lead-tin yellow type I (space group I4/mmm)
functional: PBEsol
volume: 15.1 Å³ per atom

15R-zinc sulfide, uniaxially strained by +0.75% along [0001]
functional: PET-OMat-S (machine-learned potential)
volume: 20.3 Å³ per atom
observed: unstrained ZnS (15-layer polytype, R3m): volume = 19.85 Å³/atom (diffraction)

ordered Hf0.5Zr0.5Fe2 (space group F-43m)
functional: HSE06
magnetic moment: 1.33 μB per atom

AlMg (space group C2/m)
functional: r2SCAN
remark: doubtful
mean Fermi velocity: 10.73 10⁵ m/s

BiHgNaSr (space group F-43m), -4.5% biaxial strain parallel to (001), zero out-of-plane strain
functional: HSE03
computed band gap: 0.44 eV

V3Se2Te4 (space group P3m1)
functional: MS0
magnetic moment: 0.34 μB per atom

ordered Hg0.2Zn0.8Te (space group R3m)
functional: r2SCAN
electron effective mass: 0.08 electron masses

AlAs4Ga5P2 (space group Pmm2)
functional: PET-MAD-S 1.6 (machine-learned potential)
lowest optical phonon at the zone centre (negative if imaginary): 56.28 cm⁻¹

Ag2NiGeSe4 (space group I-4), spins alternating (001) planes
functional: r2SCAN
density of states within about 0.4 eV of the Fermi level: 0.468 states/eV per atom
largest spin moment on one atom: 0.958 μB

potassium tetrafluoroaluminate (space group P4/mbm)
functional: LDA
volume: 12.3 Å³ per atom
observed: volume = 13.05 Å³/atom (diffraction)

KBiRu2O6 (space group P4/mmm)
functional: PBEsol
formation energy: -1.19 eV per atom

Mn2NbW (space group Fm-3m)
functional: r2SCAN
density: 11.74 g/cm³
mean distance to the nearest neighbour: 2.609 Å
lattice constant a: 6.024 Å
mean distance from the Mn site to its 8 nearest neighbours: 2.609 Å

Co10TaTi (space group Pmmm)
functional: PBEsol
computed band gap: 0.00 eV

GaInMgO4 (space group R3m), (0001) in-plane biaxial strain of +1.6%
functional: PBEsol
computed smallest direct gap: 2.110 eV

GaNaTe2 (space group P-4m2), (001) in-plane biaxial strain of +1%
functional: PBEsol
median energy of the optical transitions: 3.973 eV
energy relative to the unstrained cell: 0.849 meV/atom
mean in-plane stress, positive in tension: 0.467 GPa

Ba2MgSrTe4 (space group P2/m)
functional: PBEsol
volume: 36.2 Å³ per atom